DFT results

formula	space group	case	functional	remark	result	experimental value
SiBr<sub>2</sub>Cl	C2/m	under 0.5 GPa pressure	BEEF-vdW	-	calculated E<sub>g</sub> (direct) 4.192 eV	-
ordered Mg<sub>0.6</sub>Hg<sub>0.4</sub>Se	R3m	-	HSE12	-	calculated E<sub>g</sub> (direct) 1.603 eV	-
BaIn<sub>2</sub>S<sub>2</sub>Se<sub>2</sub>	Cccm	-	DFT-PBEsol	-	calculated E<sub>g</sub> (direct) 1.965 eV	-
ScLu2AlO6	C2/m	-	r2SCAN+D3(BJ)-ATM	-	calculated E<sub>g</sub> (direct) 4.562 eV	-
YTeBr	Pmmn	-	DD-RSH-CAM	-	calculated E<sub>g</sub> (direct) 2.672 eV	-
HgZnSeTe	P3m1	-	DFT-HSE06	-	calculated E<sub>g</sub> (direct) 0.241 eV	-
Al<sub>4</sub>PAs<sub>2</sub>Sb	P-42m	-	HISS	-	calculated E<sub>g</sub> (direct) 1.545 eV	-
SnS	Pnma	+2.4% uniaxial strain along [001], other dimensions held	DFT-HSE06	-	calculated E<sub>g</sub> (direct) 1.283 eV	unstrained SnS (alpha-SnS, orthorhombic Pnma): smallest direct gap 1.39 eV (single crystal, 27 K, spectroscopic ellipsometry)
Mg<sub>2</sub>Zn<sub>2</sub>S<sub>3</sub>Se	Pm	uniaxial strain ε = +1.6% along [010]	DFT-r2SCAN	-	calculated E<sub>g</sub> (direct) 2.900 eV	-
Ac2Lu2Te5S	Cm	-2.4% biaxial strain in the (010) plane	DFT-r2SCAN	-	calculated E<sub>g</sub> (direct) 0.983 eV	-
Y<sub>3</sub>TaO<sub>7</sub>	C222<sub>1</sub>	-	r2SCAN+rVV10	-	calculated E<sub>g</sub> (direct) 4.316 eV	-
potassium calcium bromide (KCaBr<sub>3</sub>)	Cmcm	biaxially strained by -2.25% in the (001) plane, cell otherwise fixed	DD-r2SCANH	-	calculated E<sub>g</sub> (direct) 7.491 eV	-
orthorhombic tridymite (silica)	C222<sub>1</sub>	-	TM	-	calculated E<sub>g</sub> (direct) 5.537 eV	SiO2 (P42/mnm): optical gap 8.75 eV (single crystal, 290 K, optical absorption threshold)
BaCu2HfS4	I222	-2.4% uniaxial strain along [100]	evGW0@r2SCAN	-	calculated E<sub>g</sub> (direct) 2.758 eV	-
strontium aluminum niobate (Sr<sub>2</sub>AlNbO<sub>6</sub>)	Fm-3m	(111) biaxial strain, ε = +3%	DFT-HSE06	-	calculated E<sub>g</sub> (direct) 4.325 eV; ΔE vs. the undeformed cell 24.53 meV per atom; average in-plane stress (tensile positive) 10.97 GPa	-
Sr2PtSe	R-3m	on the lattice of Ba2PtSe	HSE12s	-	calculated E<sub>g</sub> (direct) 1.832 eV	-
Pb<sub>2</sub>SnSe<sub>2</sub>Te	P-3m1	-	DFT (LDA)	doubtful: the gap is so narrow that the bands may be crossed or inverted	calculated E<sub>g</sub> (direct) 0.111 eV	-
Mg<sub>3</sub>VO<sub>4</sub>	P2/c	(100) biaxial strain, ε = -2.4%	GW (G0W0 from r2SCAN)	-	calculated E<sub>g</sub> (direct) 3.527 eV	-
BaSrSn	P4/nmm	-	HSE12	-	calculated E<sub>g</sub> (direct) 0.664 eV	-
K<sub>2</sub>HSI	P2<sub>1</sub>/m	-	revTPSS	-	calculated E<sub>g</sub> (direct) 3.899 eV	-
Rb<sub>2</sub>PdSe<sub>2</sub>	Immm	at the lattice parameters of Cs<sub>2</sub>PdSe<sub>2</sub>	DFT-HSE06	-	calculated E<sub>g</sub> (direct) 2.312 eV	-
NaSr<sub>2</sub>InI<sub>2</sub>Br<sub>4</sub>	P1	under 0.5 GPa pressure	DFT-HSE06	-	calculated E<sub>g</sub> (direct) 4.123 eV	-
KInC2O6	R-3	-	DFT-r2SCAN	-	calculated E<sub>g</sub> (direct) 4.790 eV	-
Sc<sub>2</sub>SnSi<sub>3</sub>O<sub>11</sub>	P1	at the lattice parameters of Al<sub>2</sub>SnSi<sub>3</sub>O<sub>11</sub>	HSE06+D3(BJ)	-	calculated E<sub>g</sub> (direct) 5.578 eV	-